Computed values

cubic SmS (space group No. 225) | PET-OMat (a learned potential that was trained on PBE), at its own relaxed structure and not DFT's | volume per atom 22.7 Å^3/atom; vs measured: volume 23.15 Å³/atom (diffraction)
cubic ZnS$_2$ (space group No. 205) | r2SCAN meta-GGA | volume per atom 17.6 Å^3/atom
triclinic NbBr$_5$ (space group No. 2) | revPBE+D3 | volume per atom 30.1 Å^3/atom; vs measured: volume 30.28 Å³/atom (215 K, diffraction)
monoclinic La$_2$MgTiO$_6$ (space group No. 14) | SCAN | volume per atom 12.1 Å^3/atom; vs measured: volume 12.10 Å³/atom (diffraction)
L12 Mn$_3$Ir (space group No. 221) | HSE06 hybrid DFT | volume per atom 14.9 Å^3/atom
orthorhombic K$_3$SbS$_4$ | SCAN | volume per atom 29.0 Å^3/atom; vs measured: volume 29.12 Å³/atom (diffraction)
Hg3Se2Br2 (space group C2/m) | HSE06+D3 | volume per atom 28.1 Å^3/atom; vs measured: volume 28.79 Å³/atom (diffraction)
rhombohedral NaInSe$_2$ (space group No. 166) | revTPSS | volume per atom 24.1 Å^3/atom; vs measured: volume 23.79 Å³/atom (diffraction)
Na2ZnGe2S6 (space group Cc) | r2SCAN meta-GGA | volume per atom 23.3 Å^3/atom; vs measured: volume 22.68 Å³/atom (293 K, diffraction)
orthorhombic K$_3$Cu$_3$Th$_2$S$_7$ (space group No. 63) | rev-vdW-DF2 | volume per atom 23.2 Å^3/atom; vs measured: K3Cu3Th2S7 (Pbcn): volume 23.32 Å³/atom (273 K, diffraction)
half-Heusler TiPtSn | vdW-DF3-opt2 | volume per atom 19.7 Å^3/atom; vs measured: volume 19.48 Å³/atom (diffraction)
SrIn2As2 (space group P63/mmc) | rVV10 | volume per atom 29.7 Å^3/atom
tetragonal HoAu$_2$ (space group No. 139) | AM05 | volume per atom 19.8 Å^3/atom; vs measured: volume 20.15 Å³/atom (diffraction)
orthorhombic Li$_2$SiO$_3$ (space group No. 36) | revPBE+D3 | volume per atom 9.6 Å^3/atom; vs measured: volume 9.84 Å³/atom (diffraction)
monoclinic Tl$_2$Hg$_3$Se$_4$ (space group No. 15) | r2SCAN meta-GGA | volume per atom 29.2 Å^3/atom; vs measured: volume 27.26 Å³/atom (293 K, diffraction)
monoclinic Li$_2$SO$_4$·H$_2$O (space group No. 4) | PBE0 | volume per atom 10.5 Å^3/atom; vs measured: volume 10.33 Å³/atom (diffraction)
NaAsS2 (space group P21/c) | OFR2 | volume per atom 22.7 Å^3/atom; vs measured: volume 23.00 Å³/atom (diffraction)
H4B2O4 (space group P21/c) | r2SCAN0 | volume per atom 9.0 Å^3/atom; vs measured: volume 8.98 Å³/atom (273 K, diffraction)
Bi2Mo2O9 (space group P21/c) | vdW-DF3-opt2 | volume per atom 14.8 Å^3/atom; vs measured: volume 14.81 Å³/atom (diffraction)
orthorhombic SrMgSnSe$_4$ (space group No. 43) | optB86b-vdW | volume per atom 28.7 Å^3/atom; vs measured: volume 28.47 Å³/atom (293 K, diffraction)
tetragonal Ba$_3$InS$_4$Cl (space group No. 140) | vdW-DF2 | volume per atom 30.6 Å^3/atom; vs measured: volume 27.93 Å³/atom (296 K, diffraction)
rhombohedral Tl$_2$O (space group No. 166) | r2SCAN+D4 | volume per atom 23.1 Å^3/atom; vs measured: volume 22.51 Å³/atom (diffraction)
GaN | GGA-PBE | volume per atom 11.8 Å^3/atom; vs measured: volume 11.52 Å³/atom (diffraction)
orthorhombic SmBiW$_2$O$_9$ (space group No. 62) | rev-vdW-DF2 | volume per atom 14.2 Å^3/atom; vs measured: volume 14.09 Å³/atom (293 K, diffraction)